When cubic argentous oxide is calculated with SevenNet-l3i5 (machine-learned potential), the volume is 18.9 Å³/atom. In experiments on it, the volume is 17.50 Å³/atom (diffraction).
We ran DFT-PBEsol on TaVN2 (P-6) and found that its volume is 10.3 Å³/atom.
We ran SevenNet-l3i5 (machine-learned potential) on ZnInAlO4 (R3m, #160) and found that its volume is 11.6 Å³/atom.
When LiAg (R-3m) is calculated with PET-OMAD-S (machine-learned potential), the volume is 15.7 Å³/atom. Experiment gives LiAg (Pm-3m) a volume of 15.90 Å³/atom (diffraction).
We ran PET-OMAD-S (machine-learned potential) on Zr2Ti3Nb (P-6m2, #187) and found that its volume is 18.4 Å³/atom.
When ordered SnSe1.75S0.25 (P3m1, #156) is calculated with r2SCAN+rVV10, the volume is 25.9 Å³/atom.
When zinc-blende aluminium phosphide (F-43m, #216) is calculated with LAK, the volume is 20.8 Å³/atom.
When Na2NbSbO6 (R3, #146) is calculated with DFT (LDA), the volume is 12.6 Å³/atom.
We ran DFT-PBEsol on Ti2TaCo6Al3 (Pmm2, #25) and found that its volume is 12.4 Å³/atom.
When beta-germanium(IV) nitride (P6_3/m, #176) is calculated with DFT-r2SCAN, the volume is 12.3 Å³/atom.
We ran DFT-PBEsol on VNbO4 (I-4m2) and found that its volume is 12.0 Å³/atom.
When Pb2GeSi3C6 (P31m) is calculated with DFT-PBE, the volume is 13.3 Å³/atom.
We ran SevenNet-l3i5 (machine-learned potential) on LaLu3Zr4O14 (R-3m, #166) and found that its volume is 13.5 Å³/atom.
When CoNiSi2 (Pmn2_1, #31) is calculated with DFT-PBE, the volume is 12.0 Å³/atom.
When ordered Si1.5Ge0.5C (Cm, #8) is calculated with DFT-PBEsol, the volume is 13.3 Å³/atom.
We ran DFT-PBE on InAl3B2As6 (P1) and found that its volume is 21.0 Å³/atom.
When LiBi2 (Cmcm) is calculated with DFT-PBEsol, the volume is 26.7 Å³/atom.
We ran PET-OMat-S (machine-learned potential) on ordered CaTe0.25Se0.75 (Pm-3m, #221) and found that its volume is 28.2 Å³/atom.
We ran DFT-PBE on PbGe (F-43m) and found that its volume is 33.2 Å³/atom.
We ran EAM (force field) on hcp Ni (P63/mmc) and found that its volume is 10.9 Å³/atom. In the lab, Ni (Fm-3m) shows a volume of 10.94 Å³/atom (293 K, diffraction).
We ran SevenNet-0 (machine-learned potential) on Ru5Pt (Pmmn, #59) and found that its volume is 14.3 Å³/atom.
When aluminium (Fm-3m, #225) is calculated with DFT-r2SCAN, the volume is 15.9 Å³/atom. As measured, Al (Fm-3m) has a volume of 16.60 Å³/atom (diffraction).
We ran RPBE on SnSi11 (P1, #1) and found that its volume is 21.9 Å³/atom.
When Sr2Pb3 (P4/mbm, #127) is calculated with optB88-vdW, the volume is 36.4 Å³/atom. Measurements on Sr2Pb3 (P4/mbm) find a volume of 34.18 Å³/atom (293 K, diffraction).